DFT results

| Crystal | Space group | Theory | Remark | Highest zone-center phonon [cm-1] | measured |
|---|---|---|---|---|---|
| MgSb₂F₁₂ | #2 | r2SCAN+rVV10 | without LO-TO splitting | 709 | - |
| In₄As₃P | #25 | r2SCAN+rVV10 | without LO-TO splitting | 312 | - |
| Mg₂ZrTiN₄ | #10 | DFT (r2SCAN) | has imaginary modes; without LO-TO splitting | 700 | - |
| LiRhF6 | R-3 | DFT (r2SCAN) | without LO-TO splitting | 643 | - |
| α-ZnP2 | P43212 | DFT (r2SCAN) | without LO-TO splitting | 481 | - |
| La₂SF₄ | #136 | DFT (r2SCAN) | without LO-TO splitting | 388 | - |
| celestine (SrSO₄) | #62 | DFT (r2SCAN) | has imaginary modes; without LO-TO splitting | 1244 | highest zone-centre phonon 1190 cm⁻¹ (295 K, Raman spectroscopy) |
| monoclinic InVO4 | C2/m | DFT (r2SCAN) | without LO-TO splitting | 975 | InVO4 (Cmcm): highest zone-centre phonon 918 cm⁻¹ (Raman) |
| VSF₃ | #14 | r2SCAN+U | without LO-TO splitting | 677 | - |
| MgB | #166 | r2SCAN+rVV10 | without LO-TO splitting | 636 | - |
| Ca₁₀(PO₄)₆Se | #147 | DFT (r2SCAN) | without LO-TO splitting | 1128 | - |
| Tl₃PbBr₅ | #19 | r2SCAN+rVV10 | without LO-TO splitting | 136 | - |
| HoMoO₄Br | #2 | DFT (r2SCAN) | without LO-TO splitting | 965 | - |
| Na₂PtTeO₆ | #163 | DFT (r2SCAN) | without LO-TO splitting | 668 | - |
| MnGaSn | #139 | DFT (r2SCAN) | without LO-TO splitting | 214 | - |
| BaSbO₂Cl | #63 | DFT (r2SCAN) | without LO-TO splitting | 595 | - |